Calculated properties

DFT-HSE06 gives ordered Hf0.5Zr0.5Pd (No. 47) a lowest optical-branch frequency at the BZ center (negative for an imaginary mode) of 77.41 cm⁻¹. DFT-HSE06 predicts that LuInSe2 (R3m) has an average volume per atom of 27.9 Å³/atom. PET-MAD-S 1.6 (machine-learned potential) gives rock-salt titanium(III) nitride (No. 225) (biaxially strained by +1% in the (111) plane) an average volume per atom of 9.7 Å³/atom. In the lab, unstrained TiN (Fm-3m) shows a volume of 9.49 Å³/atom (diffraction). DFT (LDA) gives elemental silicon (No. 206) (P = 6 GPa) a computed E_g of 0.00 eV. Experimentally, Si (BC8, Ia-3) at ambient pressure has a band gap of 0.03 eV (direct). DFT-r2SCAN gives Au2NiIr2 (No. 166) (remark: without LO-TO splitting) a highest-frequency Γ mode without LO–TO splitting of 222 cm⁻¹. DFT-r2SCAN predicts that V2TiSb (No. 131) has a density of electronic states g(E) within roughly 0.2 eV on either side of the Fermi level of 1.219 states/eV per atom. rVV10 predicts that Sn3TiS4Se4 (No. 156) (remark: doubtful: the gap is so narrow that the bands may be inverted) has a hole effective mass (harmonic mean over directions) of 0.769 m0. DFT-PBEsol gives Y4AsP2Te (Cmmm) (on the lattice of Sc4AsP2Te) a density of electronic states g(E) within roughly 0.2 eV on either side of the Fermi level of 0.186 states/eV per atom. PBEsol+DMFT predicts that RhZr2Y (No. 99) has a largest long-lived d-shell local moment in the paramagnetic state of 0.081 Bohr magnetons, a highest instantaneous on-site magnetic moment of the d electrons of 1.210 Bohr magnetons and an effective mass enhancement of 1.021. DFT-PBEsol predicts that SrBrI (No. 129) has a computed E_g of 3.64 eV. When SrBrI (Pnma) is measured, the optical gap is 5.7 eV (78 K). DFT-r2SCAN predicts that Ga2In3P2Sb3 (No. 5) (biaxially strained by +0.8% in the (010) plane) has a maximum first-shell Sb–neighbour separation r_max of 2.836 Å and a relative change in the (010) interplanar spacing of -0.792 %. HISS+SOC predicts that Ga2Cd3 (No. 164) (in the unit cell of Ag3Ga2) (remark: doubtful) has a density of electronic states g(E) within roughly 0.2 eV on either side of the Fermi level of 0.314 states/eV per atom. DFT-r2SCAN predicts that Ba2N2Cl (No. 15) has a density of electronic states g(E) within roughly 0.2 eV on either side of the Fermi level of 0.435 states/eV per atom. optB88-vdW predicts that Al2Fe2La2C (No. 12) (biaxially strained by -0.8% in the (001) plane) has a computed E_g of 0.00 eV. DFT-r2SCAN gives IrRuY (No. 74) (biaxially strained by -3% in the (001) plane) (remark: without LO-TO splitting) a highest-frequency Γ mode without LO–TO splitting of 253 cm⁻¹. DFT-r2SCAN predicts that Al4CuPt2 (No. 123) has a calculated density of 8.786 g cm⁻³, a nearest-neighbor distance averaged over all atoms of 2.569 Å, a length of lattice vector a of 4.197 Å, a lattice parameter c of 6.027 Å and a mean distance between the platinum site and the 8 closest atoms of 2.584 Å. DFT-HSE06 predicts that ZnCd4MgTe6 (No. 156) has a computed E_g of 1.73 eV. DFT-PBEsol predicts that WMo8 (I4/mmm) (+3.6% biaxial strain in the (100) plane) has a lowest optical-branch frequency at the BZ center (negative for an imaginary mode) of 110.7 cm⁻¹. DFT (LDA) predicts that Cd2Rh (No. 123) has a formation enthalpy of -0.10 eV per atom. WC gives Ir7Ag (No. 123) ((110)-plane biaxial strain: -1.5%, cell clamped out of plane) a computed E_g of 0.00 eV. DFT-PBEsol gives Mn3Ge4S3Se4 (No. 160) (remark: not the ground state) a calculated density of 5.372 g cm⁻³, a nearest-neighbor distance averaged over all atoms of 2.651 Å, a length of lattice vector a of 3.777 Å, a lattice parameter c of 65.12 Å and a mean distance between the manganese site and the 6 closest atoms of 2.625 Å. rVV10 predicts that Sc2Se2Te (No. 160) has a second-order elastic constant C13 of 15.17 GPa, a second-order elastic constant C33 of 49.91 GPa, a second-order elastic constant C44 of 12.05 GPa and a Poisson's ratio ν_H in the Hill approximation of 0.258. SG4 gives ZnCdOS (Cc) an average volume per atom of 17.4 Å³/atom. DFT-HSE06 gives platinum manganese (No. 51) (remark: not the ground state; doubtful) a formation enthalpy of -0.78 eV per atom.